Computed values

Bi₂CdO₆Pb (space group R3) by DFT-HSE06 -> volume 15.5 Å³ per atom
AgAu₂Zn (space group P4/mmm) by DFT-r2SCAN -> volume 16.5 Å³ per atom
Pt₂RhSc (space group P4/mmm) by OFR2 -> volume 15.2 Å³ per atom
ordered Cs₀.₅K₀.₅Cl (space group R-3m) by DFT-PBEsol -> volume 52.7 Å³ per atom
HfZr2 (space group P6/mmm) by TM -> volume 22.3 Å³ per atom
AlCuGaO₄ (space group Imma) by DFT-r2SCAN (remark: doubtful: the cells may differ in a second way, such as a distortion that only some of them made, so their differences needn't come from the stated change) -> volume 9.8 Å³ per atom
ordered Ta₁.₂₅Nb₀.₇₅Pt (space group I4mm) by DFT-r2SCAN -> volume 17.2 Å³ per atom
perovskite O₃RuY, (010) in-plane biaxial strain of +0.8% by DFT-PBEsol -> volume 11.3 Å³ per atom
Ba2Sc2AsP (space group Imma) by PET-OMAD-S (machine-learned potential) -> volume 32.0 Å³ per atom
Ba₂PbSiZn₂ (space group P-6m2) by r2SCAN+rVV10 -> volume 29.5 Å³ per atom
BaO₆Sb₂ (space group P-31m) by DFT-PBEsol -> volume 15.7 Å³ per atom [lab value: volume 15.59 Å³/atom (294 K, diffraction)]
Ag₂Ga₂La (space group I4/mmm) by PET-OMat-S (machine-learned potential) -> volume 21.5 Å³ per atom
ordered ZnS₀.₄Te₀.₆ (space group Imm2) by PET-MAD-S 1.6 (machine-learned potential) -> volume 24.6 Å³ per atom
Na2HgSiS2Se2 (space group Fmm2) by HISS+SOC -> volume 25.9 Å³ per atom
Pt₂Sb₂ScY (space group P-4m2) by PET-OMAD-S (machine-learned potential) -> volume 22.1 Å³ per atom
inverse perovskite InNTi₃, (001) in-plane biaxial strain of -1% by vdW-DF3-opt1 -> volume 14.4 Å³ per atom
ordered Sn₀.₂₅Si₀.₂₅Ge₀.₅ (space group Pm), ε_[010] = +2%, uniaxial by r2SCAN+SOC -> volume 25.3 Å³ per atom
P₂ScTa (space group R-3m) by DFT-r2SCAN -> volume 17.1 Å³ per atom
Ba3MgO (space group Pm-3m), -2% biaxial strain in the (001) plane by SCAN -> volume 34.5 Å³ per atom
Ba₃O₉Sc₄ (space group R-3) by PET-MAD-S 1.6 (machine-learned potential) -> volume 14.4 Å³ per atom
As₅GaSb₄ (space group Cm) by DFT-PBEsol -> volume 31.7 Å³ per atom
NiAs-type BaO (space group P6₃/mmc), ε_[1-100] = -2.4%, uniaxial by SG4 -> volume 19.7 Å³ per atom
B₂InNb₄P (space group P-6m2) by DFT-r2SCAN -> volume 15.4 Å³ per atom
CaRh₂Y (space group Fm-3m) by HSE12s+SOC -> volume 19.5 Å³ per atom
AuLa₂LiO₂Se₂ (space group P-4m2), (001) in-plane biaxial strain of +0.8% by vdW-DF-C09 -> volume 19.1 Å³ per atom
C₇Hf₅Ti₂ (space group R3m) by PET-OMat-S+D3(BJ) (machine-learned potential) -> volume 14.7 Å³ per atom
antifluorite Na₂S by DFT-r2SCAN -> volume 23.0 Å³ per atom [lab value: volume 23.39 Å³/atom (diffraction)]
BaHBrCl (space group Pm), at 4 GPa by TM -> volume 23.8 Å³ per atom
BiSbSe₂Te (space group Cm) by rVV10 -> volume 31.4 Å³ per atom
Zr2ZnAl3 (space group R-3m) by PET-OMat-S (machine-learned potential) -> volume 17.5 Å³ per atom
cubic O₃Re, ε_[111] = +1.5%, uniaxial by DFT-r2SCAN -> volume 13.2 Å³ per atom [lab value: unstrained O3Re (Pm-3m): volume 13.02 Å³/atom (diffraction)]
CoMo₄Nb (space group Cmm2) by DFT-HSE06 -> volume 14.8 Å³ per atom